Simulation summary

Within r²SCAN+U, the (0001) surface of Ni2InRuO6 in R3 is found to have a specific surface energy of 1.16 J m-2.
Within DFT-HSE06, GeO₂ in No. 14 is found to have a theoretical E_gap of 4.07 eV. When GeO2 (rutile, P42/mnm) is measured, the band gap is 4.68 eV.
the Hf-Ta-W compound Hf₄Ta₅W₁₀ in No. 160 was studied in DFT-r2SCAN, where its net magnetization equals 0.00 Bohr magnetons per atom.
Within DFT-r2SCAN, the thallium mercury cadmium telluride Tl₂HgCd₃Te₅ in No. 8 is found to have a high-frequency dielectric constant ε∞ (r2SCAN) of 10.53.
the magnesium aluminum antimonide MgAlSb in No. 156 was studied in r²SCAN+rVV10, where its mean atomic volume equals 24.7 Å³/atom.
the Cr-Zn compound Cr₂Zn in No. 139 was studied in DFT-r2SCAN, where its ΔHf equals 0.03 eV/atom.
RePdP2 in C2/m was studied in r²SCAN+rVV10, where its ΔHf equals -0.42 eV/atom.
the Fe-Ga-Al compound Fe₅Ga₂Al in No. 139 was studied in DFT-r2SCAN, where its mass per unit volume equals 7.35 g/cm³, its ΔE vs. competing phases equals 91 meV per atom, its cohesive energy of the solid equals 4.15 eV/atom and its density of states at the Fermi level equals 0.56 per eV per atom.
V₃(PO₄)₂ in No. 64 was studied in r²SCAN+U, where its mass per unit volume equals 4.25 g/cm³ and its ΔE vs. competing phases equals 19 meV per atom.
Within DFT-r2SCAN, a (0 0 1) slab of Ti-Fe-Ga compound Ti₅Fe₆Ga in No. 65 (non-spin-polarized) is found to have a specific surface energy of 3.02 J m-2.
Within r²SCAN+rVV10, the copper tungsten selenide Cu₄WSe₅ in No. 2 is found to have a ΔHf of -0.27 eV/atom.
Within DFT-r2SCAN, the (1 1 1) ordered TiGe₀.₅Si₁.₅ surface in No. 20 is found to have a specific surface energy of 1.67 J m-2.
SbO₂ in No. 187 was studied in a learned potential, on a structure that the potential relaxed and DFT didn't, where its MLIP-relaxed volume (no DFT relaxation) equals 15.87 Å³/atom, its MLIP formation energy (MLIP-relaxed structure, no DFT relaxation) equals -1.349 eV/atom and its ML-potential decomposition energy (negative if stable, structure relaxed by the potential and not by DFT) equals 250 meV per atom. In the lab, Sb2O4 (orthorhombic, Pna21) shows a formation enthalpy of -908 kJ/mol, or -1.57 eV/atom. In the lab, SbO2 (Pna21) shows a volume of 12.81 Å³/atom (diffraction).
Within r²SCAN+rVV10, Te₂S₄ in No. 12 is found to have a mass per unit volume of 3.85 g/cm³, a ΔE vs. competing phases of 59 meV per atom and a cohesive energy of the solid of 2.83 eV/atom.
the (2 0 1) PCl₅ surface in No. 129 was studied in r²SCAN+rVV10, where its specific surface energy equals 0.17 J m-2.
the scandium hafnium silicide ScHfSi in No. 125 was studied in DFT-r2SCAN, where its ΔHf equals -0.69 eV/atom.
Within B3LYP, the iridium tungsten oxide Ir₂WO₆ in No. 60 is found to have a ΔHf of -1.40 eV/atom.
Within DFT-r2SCAN, RbSc₃In₃(NO₂)F₂₀ in No. 6 is found to have a net magnetization of 0.00 Bohr magnetons per atom.
Within r²SCAN+U, the lithium manganese titanium oxide Li₈Mn₃Ti₄O₁₅ in No. 36 is found to have a ΔHf of -2.65 eV/atom.
Within r²SCAN+rVV10, Fr4Sr3CaBi4 in P-42m is found to have a mean atomic volume of 48.8 Å³/atom.
Within r²SCAN+rVV10, MgScSbO₅ in No. 14 is found to have a net magnetization of 0.00 Bohr magnetons per atom.
Within r²SCAN+rVV10, the iridium tungsten oxide IrWO₅ in No. 47 is found to have a theoretical E_gap of 0.00 eV.
Within r²SCANh, Cu2FeAlO4 in R-3m is found to have a mean atomic volume of 10.5 Å³/atom.
Within r²SCAN+U, the copper iron fluoride Cu₂FeF₆ in No. 1 is found to have a largest local moment of 4.04 μB, a μ_0M_s of 0.00 T, an absolute value of the spin polarization at EF of 0.00 % and a FM stabilisation energy against the most favourable competing order of -8 meV per magnetic atom.
Within DFT-r2SCAN, the barium magnesium molybdenum oxide BaMgMoO₅ in No. 2 is found to have a theoretical E_gap of 2.50 eV.
Within DFT-r2SCAN, CaBi₂SiO₆ in No. 1 is found to have a ΔHf of -2.27 eV/atom.
Within DFT-r2SCAN, Al2Hf3N5 in P3m1 is found to have a mean atomic volume of 11.5 Å³/atom.
the barium iridium oxide Ba₂IrO₅ in No. 62 was studied in DFT-r2SCAN, where its spin-spiral energy gain over the lowest collinear state equals 0.0 meV per magnetic atom, its deviation from collinearity of the nearest mutually rotated spins in the spin spiral equals 0.00 ° and its spin-spiral rotation angle per unit length equals 0 ° per nm.
Ba₂Sm₂MnFe₃O₁₁ in No. 1 was studied in DFT-HSE06 (remark: 4f levels left out), where its theoretical E_gap equals 0.75 eV.
Th5CdAs4 in R3m was studied in r²SCAN+rVV10, where its ΔHf equals -1.20 eV/atom.
the radium zirconium fluoride RaZrF₆ in No. 225 was studied in DFT-r2SCAN, where its mass per unit volume equals 3.45 g/cm³, its ΔE vs. competing phases equals 93 meV per atom and its cohesive energy of the solid equals 5.61 eV/atom.
Within DFT-r2SCAN, the titanium manganese silicide TiMnSi₂ in No. 55 is found to have a net magnetization of 0.00 Bohr magnetons per atom.